DFT results

| formula | space group | method | bulk modulus [GPa] | experimental value |
|---|---|---|---|---|
| Zr5Ga2Sb2 | Cmce | r²SCAN | 110 | - |
| hexagonal WBeB | No. 189 | r²SCAN | 284 | - |
| hexagonal V₁₂Al₃C₈ | No. 193 | r²SCAN | 212 | - |
| LiMn2O3 | C2/m | r²SCAN+U | 141 | - |
| NaCl-type chromium(II) selenide | - | r²SCAN | 82 | - |
| cubic niobium dioxyfluoride | No. 204 | r²SCAN | 62 | NbO2F (Pm-3m): bulk modulus = 24.8 GPa |
| tetragonal Ba₂LaRuNb₄O₁₅ | No. 127 | r²SCAN | 167 | - |
| CdMn3S4 | P3m1 | r²SCAN+rVV10 | 62 | - |
| orthorhombic bismuth selenide | - | r²SCAN+rVV10 | 31 | Bi2Se3 (R-3m): bulk modulus = 32.9 GPa (powder, equation-of-state fit) |
| orthorhombic Mg₂Mn₂VO₅ | No. 71 | r²SCAN+U | 167 | - |
| monoclinic SrCa₂LaNiFeNb₂O₁₂ | No. 9 | r²SCAN | 155 | - |
| cubic Zr₂FePd | No. 225 | r²SCAN | 132 | - |
| rhombohedral NaCa₃Mn₄Te₈ | No. 166 | r²SCAN | 45 | - |
| monoclinic BiWO₄ | No. 12 | r²SCAN+U | 112 | - |
| NiTh5N4 | R3m | r²SCAN | 144 | - |
| orthorhombic Cu₂AgSn | No. 59 | r²SCAN | 109 | - |